Computed values

AlB2-type tantalum diboride in P6/mmm by DFT-PBEsol => volume 9.1 Å³ per atom; vs experiment: volume = 8.98 Å³/atom (diffraction)
In2HoO4Cl in P4/mmm by SevenNet-0 (machine-learned potential) => volume 16.0 Å³ per atom
chalcopyrite copper aluminum disulfide in I-42d by PET-MAD-S 1.6 (machine-learned potential) => volume 18.4 Å³ per atom; vs experiment: volume = 18.38 Å³/atom (diffraction)
PtVNb2 in P4_2/mmc, spins antiparallel between neighbouring (100) planes by DFT-PBEsol => volume 15.9 Å³ per atom
Bi8Te3 in R-3m by SCAN+rVV10 => volume 34.1 Å³ per atom
Ag3InGa2Se6 in C2/m, +1.5% uniaxial strain along [100] by DFT-PBEsol => volume 20.4 Å³ per atom
Al4Cu2Ir in Cmmm by DFT-HSE06 => volume 14.4 Å³ per atom
BiTeSe3 in P2_1/m, P = 2 GPa by DFT-r2SCAN => volume 29.9 Å³ per atom
ReSSe in Cm by r2SCAN+D3(BJ) => volume 19.2 Å³ per atom
β-molybdenum diboride in R-3m by DFT-PBEsol => volume 9.0 Å³ per atom; vs experiment: MoB2 (P6/mmm): volume = 8.27 Å³/atom (diffraction)
C8H6N2O2Se4 in P-1, +1.6% biaxial strain in the (100) plane by rVV10 => volume 13.1 Å³ per atom
Ge6S2SeTe3 in Pmmm by PET-OMAD-S (machine-learned potential) => volume 23.0 Å³ per atom